| Formula | Space group | System | experiment | Method | Remark | Result |
|---|---|---|---|---|---|---|
| (110) Ag1 Pd2 Zr1 surface | P4/mmm, no. 123 | 7.3 Å thick film | - | HSE | - | calculated VBM–CBM gap 0.00 eV |
| (100) Al3 Sc5 surface | I4/mmm, no. 139 | 6.5 Å thick film | - | r²SCAN | - | electronic density of states near the Fermi level (within about 0.2 eV) 1.374 states/eV per atom |
| Ag1 Cu1 In2 S2 Te2 | Fmm2, no. 42 | - | - | N12 | - | ΔHf -0.26 eV atom⁻¹ |
| Li3 Pr1 Sb2 | P3̄m1, no. 164 | - | - | GGA-PBEsol | - | net spin moment 0.33 μB per atom |
| Hf2Ta2C3 | R3m | (11-20) surface, 8.0 Å film | - | BEEF-vdW | - | electronic density of states near the Fermi level (within about 0.2 eV) 0.623 states/eV per atom |
| Ta3WAs4 | Cc | - | - | r²SCAN | - | volume per atom 17.5 Å³ per atom |
| Al1 Ca2 Zn3 | P6₃/mmc, no. 194 | - | - | rev-vdW-DF2 | - | electronic density of states near the Fermi level (within about 0.4 eV) 0.418 states/eV per atom |
| (112̄0) N2 Sc2 Zr1 surface | R3̄m, no. 166 | 9.6 Å thick film | - | r²SCAN | - | calculated VBM–CBM gap 0.00 eV |
| O3 Sr1 Ti1 | Imma, no. 74 | - | O3 Sr1 Ti1 (perovskite, Pm-3m): band gap 3.25 eV (ellipsometry) | GW (G0W0@HSE06) | - | calculated width of the largest electronic gap close to EF 3.697 eV; calculated energy gap between occupied and unoccupied states 3.697 eV |
| Ge3 Si1 | Pmc2₁, no. 26 | neutral vacancy on the Ge sublattice (V_Ge) (site 2 of 3), 32-site supercell | - | r²SCAN | doubtful: a label or description may not fit the structure that was computed | calculated energy gap between occupied and unoccupied states 0.000 eV |
| Hf1 Rh6 Si4 | P6̄m2, no. 187 | neutral vacancy on the Si sublattice (V_Si) (9-fold site), 33-atom cell, μi = μi(pure element) | - | HSE | doubtful: it includes the strain energy of another functional's geometry | E_f 4.42 eV |
| Pb5 Se4 Te1 | I4/mmm, no. 139 | - | - | r²SCAN | - | volume per atom 30.6 Å³ per atom |